1. CdSbSnCl (#59): PET-OMAD-S (machine-learned potential) frequency of the lowest Γ-point optical mode (negative values denote imaginary frequencies) -41.35 cm⁻¹
2. lithium magnesium germanate (#12): PBEsol+D3(BJ) cell volume per atom 8.6 A^3/atom
3. Ga4NP3 (#115), +4.5% shear strain between [100] and [001]: r2SCAN CBM effective mass 0.14 m₀
4. V2NbTaN4 (#6), -0.75% uniaxial strain along [100]: PBE N(E) within ~0.4 eV of E_F 0.172 states/eV per atom, total energy per atom referenced to zero strain 1.025 meV/atom, applied uniaxial stress (σ > 0 for tension) -4.262 GPa
5. SnGe (#216): r2SCAN (remark: without LO-TO splitting) highest Γ-point phonon frequency 239 cm⁻¹
6. In7ScN8 (#12), -1% uniaxial strain along [001]: PBE cell volume per atom 12.8 A^3/atom
7. AlIn3O6 (#146), -0.75% uniaxial strain along [1-100]: PBEsol CBM effective mass 0.21 m₀
8. AlGa2BN4 (#8), at 4.5 GPa: vdW-DF-cx (remark: doubtful) directionally averaged hole effective mass (harmonic mean) 0.969 m₀
9. CdZnS2 (R3m): PBE frequency of the lowest Γ-point optical mode (negative values denote imaginary frequencies) 54.42 cm⁻¹
10. Ti4CN (#119): PBEsol E_f -1.05 eV/atom
11. YScInAlO6 (R3), +1.5% uniaxial strain along [1-100]: PBE total energy per atom referenced to zero strain 1.504 meV/atom, applied uniaxial stress (σ > 0 for tension) 2.758 GPa
12. RhIr6Gd4Ge6 (#229): PBE+U maximum atom-resolved spin moment 6.880 μ_B
13. GaNaS2 (#140): PBEsol E_f -0.95 eV/atom
14. CuNiCo2 (#160), +1.6% biaxial strain in the (10-10) plane: AM05 N(E) within ~0.2 eV of E_F 0.906 states/eV per atom, average Fermi velocity 3.177 10⁵ m/s, spin polarisation of the electronic states near the Fermi level -60.03 %, maximum atom-resolved spin moment 1.589 μ_B
15. Zr2As3PS12 (#6), +0.75% shear strain between [001] and [010]: LDA (remark: doubtful) directionally averaged hole effective mass (harmonic mean) 0.818 m₀
16. Al2In2Sb3As (#160): PET-OMAD-S (machine-learned potential) E_f -0.13 eV/atom
17. NbCo3Li2O8 (#186), -1.2% uniaxial strain along [11-20]: PBE total energy per atom referenced to zero strain 0.939 meV/atom, applied uniaxial stress (σ > 0 for tension) -2.443 GPa
18. eta-AuSn4 (Ccce): r2SCAN E_f 0.02 eV/atom [experimental value: AuSn4 (η, PtSn4 type, Aea2): formation enthalpy = -39.5 kJ/mol]
19. HfGeSi2O8 (#71): HSE06 computed min. direct gap 4.472 eV
20. ZnCd2MgO4 (#8): PBEsol computed E_g 0.38 eV
21. titanium dioxide (anatase): PBEsol cell volume per atom 11.3 A^3/atom [experimental value: volume = 11.35 Å³/atom (298 K, diffraction)]
22. AuPt (#6): PBE computed E_g 0.00 eV [experimental value: Au0.5Pt0.5 (alloy): band gap = 0 eV (metallic, no gap)]
23. BiTaCs2S6 (#225): PET-OMAD-S (machine-learned potential) (remark: without LO-TO splitting) highest Γ-point phonon frequency 409 cm⁻¹
24. cinnabar-type cadmium telluride, on the lattice of HgTe: PBEsol (remark: doubtful) C11 53.38 GPa, C12 18.61 GPa, C13 30.56 GPa, C33 67.50 GPa, polycrystalline Poisson's ratio ν (Hill average) 0.292, aggregate compressional wave velocity V_P 2.988 km s⁻¹ [experimental value: unstrained CdTe (F-43m): longitudinal speed of sound = 3.08 km/s; unstrained CdTe (zincblende, F-43m): Poisson's ratio = 0.41]
25. NiPd2CoGe4 (#6): MACE-MPA-0 (machine-learned potential) cell volume per atom 15.0 A^3/atom
26. rutile HfO2 (P42/mnm): LDA computed E_g 3.87 eV [experimental value: HfO2 (amorphous): band gap = 5.7 eV (electron energy loss spectroscopy)]
27. cubic SrTiO3 (Pm-3m): PBEsol density ρ 5.167 g/cc, avg. NN distance r_NN 2.107 Å, unit-cell edge length a 3.892 Å, Ti-site bond length averaged over the 6 nearest neighbours 1.946 Å [experimental value: density = 5.13 g/cm³ (specific gravity), a = 3.9 Å (cubic perovskite, ceramic, 298 K, powder XRD)]
28. δ-tungsten mononitride: PBE cell volume per atom 10.3 A^3/atom [experimental value: volume = 10.23 Å³/atom (diffraction)]
29. ZnSr2N2 (#139): PBEsol cell volume per atom 18.6 A^3/atom [experimental value: volume = 19.24 Å³/atom (diffraction)]
30. HfSSe (P63mc): PBE computed E_g 0.00 eV
31. SnVSe4, two-dimensional (2D) nanosheet, -0.8% biaxial strain in its plane: PBEsol (remark: doubtful) N(E) within ~0.2 eV of E_F 0.388 states/eV per atom, maximum atom-resolved spin moment 0.000 μ_B, spin polarisation of the electronic states near the Fermi level 37.71 %
32. La2O3 (P-4m2): r2SCAN Voigt–Reuss–Hill shear modulus 37.41 GPa, VRH Young's modulus 99.38 GPa, C11 166.4 GPa, C12 76.40 GPa, C13 55.22 GPa